Computed values

1. KPtO6I in P312, trigonal: DFT (PBEsol) (remark: doubtful) electron band mass 1.22 m₀
2. MnFeGe2 in P4/mmm, on the lattice of MnFeSi2: PBEsol+DMFT largest paramagnetic-state d-shell local moment at long times 0.381 μ_B, largest instantaneous d-shell magnetic moment 1.826 μ_B, mass enhancement m*/m 1.390
3. Y2InAlN4 in C2/m, monoclinic: DFT (PBEsol) low-frequency dielectric constant 44
4. C10H10O4Te2 in P-1, at 0.5 GPa: G0W0+BSE binding energy of the lowest zero-momentum exciton 1.037 eV, first bright exciton energy EX 3.804 eV, index of refraction n at a wavelength of 589 nm accounting for electron-hole attraction 1.933
5. Ni4AgSe8 in F-43m, cubic: PET-OMat-S (machine-learned potential) formation energy from the elements -0.2 eV/atom
6. α-Na2CO3, -1.5% (0001) biaxial strain: GW (G0W0@PBE) calculated Eg 5.9 eV
7. UGeSe in I4/mmm, tetragonal: DFT (PBEsol) ρ_calc 10.58 g/cm3, average nearest-neighbor distance 2.817 Å, unit-cell parameter a 3.902 Å, c-axis length 16.06 Å, mean distance d_avg of the 5 nearest atoms from the Se site 2.858 Å [experimental value: a = 3.933, c = 16.966 Å (UGeTe type, X-ray powder diffraction); UGeSe (tetragonal, P4/nmm): density 9.86 g/cm³ (calculated from X-ray lattice parameters)]
8. CaCePd2As2 in Pmma: BEEF-vdW net magnetization 0.1 μ_B/atom
9. PtMoO4 in P2/c, monoclinic, fixed NiMoO4 cell: DFT (PBEsol) reflectance (589 nm) 48.75 %, n at 589 nm 3.011, absorption index k at 589 nm 2.723, n at 193 nm 2.152, absorption index k at 193 nm 1.571
10. Li8Cu in I4/mmm, tetragonal, -1% (100) biaxial strain: DFT (PBEsol) electronic DOS in a window of about ±0.2 eV centered on the Fermi energy 0.460 states/eV per atom, total energy per atom referenced to zero strain 0.591 meV per atom, mean in-plane stress σ∥ (positive = tensile) -0.327 GPa
11. CoNiPt6 in I4/mmm, tetragonal: MACE-MPA-0 (machine-learned potential) formation energy from the elements -0.1 eV/atom
12. Ca4Bi2O in I4/mmm, +1.5% uniaxial strain along [100]: DFT (r2SCAN) hole effective mass (harmonic mean over directions) 0.224 m₀, total energy per atom referenced to zero strain 1.525 meV per atom, uniaxial stress (+ tensile, − compressive) 1.310 GPa
13. InSnO3 in P-31m, -2.4% biaxial strain in the (0001) plane: hybrid DFT (HSE06) calculated minimum vertical band gap 2.725 eV, median photon energy of the optical transitions 7.964 eV
14. bridgmanite (MgSiO3) in Pnma, orthorhombic: DFT (PBEsol) Hill-averaged shear modulus GH 167.1 GPa, Young's modulus E in the Hill approximation 408.1 GPa, polycrystalline Poisson's ratio ν (Hill average) 0.221, isotropic aggregate VP 10.70 km/s, transverse sound velocity vt of the polycrystalline aggregate 6.407 km/s [experimental value: shear modulus 184.2 GPa (perovskite, 298 K, Voigt-Reuss-Hill average), Poisson's ratio 0.2 (perovskite), longitudinal speed of sound 11.03 km/s (isotropic average of Brillouin elastic constants), transverse speed of sound 6.56 km/s (isotropic average of Brillouin elastic constants); MgSiO3 (phase not stated): Young's modulus 90 GPa (ceramic)]
15. Cs2CrF4 in I4/mmm: DFT (PBEsol) (remark: not the ground state) formation energy from the elements -2.5 eV/atom
16. C4H12F4O2Se2Sn2 in P-1, triclinic, -1.2% [100] uniaxial strain: HSE06+BSE binding energy of the lowest zero-momentum exciton 1.686 eV, first bright exciton energy EX 3.352 eV, index of refraction n at a wavelength of 589 nm accounting for electron-hole attraction 1.936
17. Fe9Al2In in P-3m1, trigonal: MACE-MPA-0 (machine-learned potential) formation energy from the elements 0.0 eV/atom
18. Hf3FeRh2 in P4/mmm, tetragonal, -1.2% (001) biaxial strain: DFT (r2SCAN) lattice strain Δd/d0 of the (001) planes 1.215 %
19. As2SO2 in C2, +3% biaxial strain in the (001) plane: HSE06+D3 cell volume per atom 21 Å³/atom
20. MoCu5 in Cmmm: EAM (force field) (remark: doubtful: it relaxed to a cell whose proportions differ from the given one's by over 8%; without LO-TO splitting) ω_max(Γ) 244 cm-1
21. K2BaIrO4 in I-4m2, tetragonal, -2% (001) biaxial strain: DFT (r2SCAN) largest single-site spin moment (m_max) 1.665 μ_B, total energy per atom referenced to zero strain 9.619 meV per atom, mean in-plane stress σ∥ (positive = tensile) -4.320 GPa
22. SrAg2SiS3Se in P1, triclinic: DFT (r2SCAN) hole effective mass (harmonic mean over directions) 0.406 m₀
23. Sn2Hg6Se6TeS in Imm2: PET-OMat-S (machine-learned potential) lowest ω_opt(Γ) (< 0 if imaginary) -57.97 cm-1
24. D0a NbPt3, -0.5% (100) biaxial strain: DFT (PBEsol) electronic DOS in a window of about ±0.2 eV centered on the Fermi energy 0.602 states/eV per atom, total energy per atom referenced to zero strain 1.311 meV per atom, mean in-plane stress σ∥ (positive = tensile) -2.596 GPa